With PET-MAD-S 1.6 (machine-learned potential), we obtain for trigonal MgZnSe₂ in P3m1 a formation energy of -1.2 eV per atom.
With DFT-PBE, we obtain for rhombohedral BaGeO₃ in R32 a formation energy of -1.8 eV per atom.
Calculations on AgAlTe2O8 in P2/c with DFT-r2SCAN yield a formation energy of -1.4 eV per atom.
With DFT-PBEsol, we obtain for monoclinic InSc₃O₆ in Cm a formation energy of -3.1 eV per atom.
With DFT-r2SCAN, we obtain for hexagonal NiPt in P6̄m2 (remark: doubtful: it includes the strain energy of another functional's geometry) a formation energy of 0.0 eV per atom. As measured, NiPt (P4/mmm) has a formation enthalpy of -19 kJ/mol, or -0.096 eV/atom (298 K, calorimetry).
Calculations on orthorhombic GaIn₂N₃ in Cmcm with PET-MAD-S 1.6 (machine-learned potential) (remark: doubtful: it includes the strain energy of another functional's geometry) yield a formation energy of -0.1 eV per atom.
With WC, we obtain for CaCu5-type YCo₅ (remark: doubtful: it includes the strain energy of another functional's geometry) a formation energy of -0.1 eV per atom.
With DFT-PBE, we obtain for a two-dimensional crystal of Ga₂SeS a formation energy of -0.6 eV per atom.
With DFT-PBE, we obtain for rhombohedral YAlO₃ in R3̄ (remark: doubtful: it includes the strain energy of another functional's geometry) a formation energy of -3.1 eV per atom. In the lab, YAlO3 (perovskite, Pnma) shows a formation enthalpy of -1813.4 kJ/mol (298 K).
With WC, we obtain for orthorhombic GaAlPSb in I2₁2₁2₁ (remark: doubtful: it includes the strain energy of another functional's geometry) a formation energy of -0.2 eV per atom.
Calculations on cubic SnV₃Ge₄ in P4̄3m with MACE-MPA-0 (machine-learned potential) yield a formation energy of 0.7 eV per atom.
Calculations on tetragonal Mn₂Ni₃Zn in P4/mmm with DFT-PBEsol (remark: doubtful) yield a formation energy of -0.1 eV per atom.
With MACE-MPA-0 (machine-learned potential), we obtain for ScLuO3 in P-3m1 a formation energy of -3.7 eV per atom.
With DFT-r2SCAN, we obtain for VAl2Ge in P4/mmm a formation energy of -0.1 eV per atom.
Calculations on rhombohedral CdZnSn₂O₆ in R3 with DFT-r2SCAN yield a formation energy of -1.7 eV per atom.
With DFT-PBE, we obtain for Fe3Ge in Pm-3m a formation energy of -0.1 eV per atom.